C3N6Y2 (C2/m), (001) biaxial strain, ε = -4.5%
functional: v2-sregTM
calculated lowest direct band-gap energy E_dir: 2.469 eV

Br6IrLiRb2 (P-3m1), (11-20) biaxial strain, ε = +2.4%
functional: r2SCAN+SOC
calculated lowest direct band-gap energy E_dir: 1.866 eV

stannite Cu2CdGeSe4 (I-42m)
functional: evGW0@r2SCAN
calculated lowest direct band-gap energy E_dir: 0.412 eV
observed: band gap = 1.2 eV (tetragonal stannite, single crystal, 300 K, optical absorption)

Ge3Si2Sn3 (Pmm2)
functional: LAK
remark: doubtful: the gap is so narrow that the bands may be crossed or inverted
calculated lowest direct band-gap energy E_dir: 0.287 eV

GaO (I4/mmm)
functional: PBEsol
calculated lowest direct band-gap energy E_dir: 1.500 eV

Al2Cu2S3Te (C2), (100) biaxial strain, ε = +1.5%
functional: HSE06
calculated lowest direct band-gap energy E_dir: 2.330 eV

PtS3Se3Sn2 (P3m1), P = 2 GPa
functional: evGW0@r2SCAN
calculated lowest direct band-gap energy E_dir: 1.735 eV

Ruddlesden-Popper F7K3Zn2, (100) biaxial strain, ε = +1.6%
functional: r2SCAN50
calculated lowest direct band-gap energy E_dir: 11.95 eV

MgH2CdO2Cl2 (P3m1)
functional: HSE06
calculated lowest direct band-gap energy E_dir: 4.525 eV

AgF4P (P4/mmm)
functional: HSE06
calculated lowest direct band-gap energy E_dir: 3.192 eV

antiperovskite BiCa3N (Pm-3m), P = 1 GPa
functional: B3LYP
calculated lowest direct band-gap energy E_dir: 1.573 eV

Cl4Cs2F2Ge (I4/mmm), P = 4 GPa
functional: AM05
calculated lowest direct band-gap energy E_dir: 2.626 eV

CaMgSe2 (P4/mmm), -1% biaxial strain in the (100) plane
functional: optB88-vdW
calculated lowest direct band-gap energy E_dir: 1.434 eV

AgF6KZr (P312), P = 5 GPa
functional: r2SCAN+rVV10
calculated lowest direct band-gap energy E_dir: 3.642 eV

CdO4Sc2 (R3m)
functional: r2SCAN+D3(BJ)-ATM
calculated lowest direct band-gap energy E_dir: 2.733 eV

BCu2GaTe4 (I-4), uniaxially strained by +1% along [100]
functional: LDA
calculated lowest direct band-gap energy E_dir: 0.756 eV